When monoclinic ordered Ge0.5Si0.5O2 (P21, no. 4) (-0.8% equibiaxial strain in (001)) is calculated with GGA-PBEsol, the atomic volume is 14.5 Å³/atom.
We ran GGA-PBE on orthorhombic ordered Ge0.25Si0.75 (Imm2, no. 44) (+1.5% equibiaxial strain in (010)) and found that its atomic volume is 21.7 Å³/atom.
When trigonal titanium oxide TiO2 (P3121, no. 152) is calculated with GGA-PBE, the atomic volume is 20.2 Å³/atom. Experimentally, TiO2 (P42/mnm) has a volume of 10.41 Å³/atom (diffraction).
We ran SevenNet-0 (machine-learned potential) on trigonal magnesium zinc oxide Mg2ZnO3 (P-3m1, no. 164) and found that its atomic volume is 9.8 Å³/atom.
We ran r²SCAN on tetragonal barium strontium hafnium oxide BaSrHf2O6 (P4/mmm, no. 123) (under 4.5 GPa pressure) (remark: doubtful) and found that its atomic volume is 13.8 Å³/atom.
When monoclinic GeC3O8 (C2, no. 5) is calculated with AM05, the atomic volume is 9.0 Å³/atom.
We ran MACE-MPA-0 (machine-learned potential) on monoclinic SnGeSi2O8 (C2, no. 5) (+1% equibiaxial strain in (010)) and found that its atomic volume is 17.0 Å³/atom.
We ran GGA-PBEsol on trigonal GaVCGe (P3m1, no. 156) (under 4.5 GPa pressure) and found that its atomic volume is 14.5 Å³/atom.
We ran GGA-PBEsol on monoclinic Bi3SbSe3Te3 (Cm, no. 8) and found that its atomic volume is 30.2 Å³/atom.
When orthorhombic In2AlAs2Sb (Imm2, no. 44) is calculated with GGA-PBE, the atomic volume is 29.7 Å³/atom.
When MgS (P3m1) is calculated with r²SCAN, the atomic volume is 22.7 Å³/atom. Experiment gives MgS (Fm-3m) a volume of 17.61 Å³/atom (diffraction).
We ran MACE-MPA-0 (machine-learned potential) on Ni2In3 (P-3m1) (+0.5% biaxial strain in the (11-20) plane) and found that its atomic volume is 18.4 Å³/atom. Measurements on unstrained Ni2In3 (P-3m1) find a volume of 17.65 Å³/atom (diffraction).
When rhombohedral GaBAsSb (R3m, no. 160) is calculated with MACE-MPA-0 (machine-learned potential), the atomic volume is 20.3 Å³/atom.
We ran GGA-PBEsol on cubic lead aluminum bismuth oxide Pb2AlBiO6 (Fm-3m, no. 225) (under 12 GPa pressure) and found that its atomic volume is 11.9 Å³/atom.
We ran PBE+U on orthorhombic Eu2NdCd11 intermetallic (Immm, no. 71) and found that its atomic volume is 26.1 Å³/atom.
When cubic NiFe intermetallic (Pm-3m, no. 221) (under 2.5 GPa pressure) is calculated with PET-OMat-S (machine-learned potential), the atomic volume is 11.2 Å³/atom. In experiments on NiFe (P4/mmm) at ambient pressure, the volume is 11.49 Å³/atom (diffraction).
When orthorhombic Fe4PtNi3 intermetallic (Cmmm, no. 65) (uniaxial strain ∥ [010]: -1%) is calculated with MACE-MPA-0 (machine-learned potential), the atomic volume is 12.1 Å³/atom.
We ran MACE-MPA-0 (machine-learned potential) on trigonal Al3NPSb (P3m1, no. 156) (uniaxial strain ∥ [11-20]: -1.5%) and found that its atomic volume is 19.1 Å³/atom.
When alpha-LiH2N (I-4) (-3% biaxial strain in the (110) plane) is calculated with r²SCAN, the atomic volume is 7.5 Å³/atom. Experimentally, unstrained LiH2N (I-4) has a volume of 8.13 Å³/atom (diffraction).
When HgInGaTe4 (Aem2) is calculated with GGA-PBEsol, the atomic volume is 32.5 Å³/atom.
We ran PBE+D3(BJ) on rhombohedral ordered InSe0.5S0.5 (R3m, no. 160) (-0.75% equibiaxial strain in (0001)) and found that its atomic volume is 27.5 Å³/atom.
When Co3PtGeSi3 (Pm) is calculated with revPBE, the atomic volume is 13.2 Å³/atom.
When GeSi3O8 (P312) is calculated with rigid-ion Morse (force field), the atomic volume is 17.6 Å³/atom.
We ran GGA-PBE on hexagonal Co2AgAl intermetallic (P-6m2, no. 187) and found that its atomic volume is 13.4 Å³/atom.